Computed values

platinum palladium nickel silicide Pt₂PdNiSi₄ (Pm); PBEsol (remark: doubtful: it includes the strain energy of another functional's geometry); formation enthalpy -0.7 eV/atom
VFeSb (F-43m), on the lattice of NbFeSb; PBEsol; bulk modulus K 120 GPa
V₂GeSn (P3m1); PBE; V/N 20 Å³/atom
YSc2N3 (C2/c); r2SCAN; cell length a 5.695 Å; b-axis lattice constant 9.874 Å; lattice constant c 5.682 Å; calculated density 4.864 g/cm^3; avg. NN distance rNN 2.270 Å; conventional-cell β 109.3 °
sodium tantalum sulfide NaTaS₃ (C2/m), at p = 2 GPa; PBE0@PBE; calculated direct band gap 2.749 eV
bismuth manganese iron oxide Bi₂MnFeO₆ (R3), +1% isotropic strain within the (0001) plane; PBEsol; out-of-plane strain ε⊥ for the (0001) orientation -1.275 %
RbTe2O6 (Fd-3m), on the lattice of KTe2O6; PBE; density of electronic states g(E) within roughly 0.4 eV on either side of the Fermi level 0.075 states/eV per atom
barium lead tin oxide BaPbSn₂O₆ (Pmm2); PBE+D3(BJ); formation enthalpy -1.8 eV/atom
yttrium aluminum nitride YAl₂N₃ (P3m1); PET-OMat-S (machine-learned potential) (remark: without LO-TO splitting); highest Γ-point phonon frequency 753 cm⁻¹
Mo₂W₂SSe₇ (P3m1), -1.6% isotropic strain within the (0001) plane; PBE+D3(BJ); cell length a 3.211 Å; lattice constant c 25.50 Å; calculated density 8.346 g/cm^3; avg. NN distance rNN 2.502 Å; shortest S–neighbor distance in the first coordination shell 2.404 Å; distance from sulfur to the furthest atom in its first coordination sphere 2.404 Å
intermetallic MgAg₂In (Fm-3m); PBEsol; V/N 18 Å³/atom
ScAlO3 (R32); PW91 (remark: doubtful); me* 1.91 m_e
magnesium cadmium zinc selenide MgCd₂Zn₃Se₆ (P31m), +2.4% strain along [1-100], no Poisson relaxation; PBEsol; directionally averaged hole effective mass (harmonic mean) 0.275 m_e
TlBiS2 (R-3m), -1.2% uniaxial strain along [11-20]; PET-OMat-S (machine-learned potential) (remark: without LO-TO splitting); highest Γ-point phonon frequency 238 cm⁻¹
nickel gold oxide NiAu₂O₄ (I4₁/a); revPBE (remark: doubtful: it includes the strain energy of another functional's geometry); formation enthalpy 0.0 eV/atom
Ni3Cu3Sn2 (Amm2), +1.2% biaxial strain in the (100) plane; RPBE; density of electronic states g(E) within roughly 0.2 eV on either side of the Fermi level 0.576 states/eV per atom
AgKGeS₃ (P2₁); PBE; formation enthalpy -0.6 eV/atom
cadmium vanadium oxide CdV₂O₅ (Pmmn); PBE+U; net magnetic moment μ 0.0 μ_B/atom
Zr4Co4Sb3As (P-43m); PBE; me* 1.87 m_e
InBSb₂ (R3m), at p = 1 GPa; r2SCAN; ΔV/V -1.775 %
CdZnNI (R3m); r2SCAN; V/N 19 Å³/atom
HfPtS4 (P2/m), -2.4% biaxial strain in the (100) plane; GW (G0W0 from PBE); calculated direct band gap 1.516 eV
intermetallic TaNb₃Bi₄ (Pmm2); PET-OMAD-S (machine-learned potential); G_VRH 42.34 GPa; Young's modulus (Voigt–Reuss–Hill average) 113.0 GPa; Hill-averaged Poisson ratio 0.335; longitudinal wave velocity of the polycrystalline aggregate 3.769 km s⁻¹; shear sound speed (polycrystalline) 1.879 km s⁻¹; θD^el 222.6 K
strontium zirconium tin oxide Sr₂ZrSnO₆ (I4/m), (110) biaxial strain, ε∥ = +2%, ε⊥ = 0; PBE (remark: doubtful); me* 0.45 m_e
intermetallic Fe₃Al (Fm-3m), at p = 12 GPa; LAK; net magnetic moment μ 1.8 μ_B/atom; vs observed: Fe3Al (Fm-3m) at ambient pressure: saturation moment per atom 1.3 μB
cubic ZrBaO₃, at p = 6 GPa; HSE06@PBE; calculated direct band gap 5.309 eV; vs observed: ZrBaO3 (cubic perovskite, Pm-3m) at ambient pressure: smallest direct gap 4.89 eV (UV-visible transmittance)
calcium vanadium nickel oxide Ca₅V₄NiO₁₅ (P-3m1); PBE+U; cell length a 5.422 Å; lattice constant c 11.39 Å
mitrofanovite Pt₃Te₄, +1.6% isotropic strain within the (0001) plane; PBE+D3(BJ); density of electronic states g(E) within roughly 0.2 eV on either side of the Fermi level 0.343 states/eV per atom; energy difference ΔE with respect to the unstrained lattice 6.363 meV atom⁻¹; average in-plane stress (tensile positive) 2.735 GPa
orthorhombic perovskite MnLaO₃; PBE+U; net magnetic moment μ 0.8 μ_B/atom
mercury zinc telluride Hg₃ZnTe₄ (P-4m2), (001) biaxial strain, ε∥ = +2.4%, ε⊥ = 0; PET-OMAD-S (machine-learned potential); minimum optical phonon frequency ω_min at the Γ point (imaginary modes negative) 19.61 cm⁻¹
Pd (Fm-3m); PBE; density of electronic states g(E) within roughly 0.2 eV on either side of the Fermi level 2.175 states/eV per atom; avg. Fermi velocity vF 2.833 10⁵ m/s; G_VRH 47.25 GPa; Young's modulus (Voigt–Reuss–Hill average) 129.6 GPa; elastic tensor component C11 202.7 GPa; elastic tensor component C12 150.1 GPa; vs observed: shear modulus 44.1 GPa (polycrystal, 293 K), Young's modulus 123 GPa (polycrystal, 293 K), C11 227.1 GPa (fcc, 298 K), C12 176 GPa (single crystal, 300 K)
lithium tantalum niobium oxide Li₂TaNbO₆ (R3); vdW-DF-C09; calculated band-gap energy 3.4 eV